DFT results

| Crystal | Symmetry | experiment | Functional | Remark | Formation energy per atom [eV per atom] |
|---|---|---|---|---|---|
| tetragonal Pd6 Si1 Y1 | P4/mmm | - | hybrid DFT (HSE06) | doubtful: it includes the strain energy of another functional's geometry | -0.79 |
| orthorhombic Al3 B2 P5 | Imm2 | - | DFT (LDA) | - | -0.38 |
| LaPt2Ag3 | P6/mmm | - | SevenNet-l3i5 (machine-learned potential) | - | -0.39 |
| rhombohedral Ge3 S3 Se1 Sn1 | R3m | - | DFT (PBEsol) | - | -0.31 |
| Pt2CuIn | Pmmm | - | AM05 | - | -0.33 |
| rhombohedral Bi2 O8 Sr3 | R-3m | - | hybrid DFT (HSE06) | - | -1.74 |
| trigonal Co3 Cu8 Ni1 | P-3m1 | - | PET-OMat-S (machine-learned potential) | - | 0.08 |
| hexagonal Al3 Ge2 Mg3 Pd1 | P-62m | - | hybrid DFT (HSE06) | doubtful: it includes the strain energy of another functional's geometry | -0.41 |
| tetragonal Pt1 Y1 Zr1 | P4/nmm | - | hybrid DFT (HSE06) | - | -0.97 |
| trigonal Bi2 Cd1 K2 Sn1 | P3m1 | - | PET-MAD-S 1.6 (machine-learned potential) | - | -0.32 |
| orthorhombic Bi1 Sb1 Ti2 Zr2 | Cmcm | - | DFT (LDA) | doubtful: it includes the strain energy of another functional's geometry | -0.37 |
| trigonal Al1 O3 Pb1 | P-31m | - | DFT (PBEsol) | - | -1.90 |
| cubic Li1 Nb1 Os1 Sn1 | F-43m | - | rev-vdW-DF2 | - | -0.19 |
| marcasite-type ruthenium diantimonide | - | formation enthalpy -50.4 kJ/mol (give or take 0.016, by direct synthesis calorimetry) | r2SCAN+rVV10 | - | -0.30 |
| cubic Al1 Mn1 Pt1 Rh1 | F-43m | - | DFT (r2SCAN) | - | -0.90 |
| tetragonal Ca1 Ga3 Mg1 | I-4m2 | - | AM05 | - | -0.38 |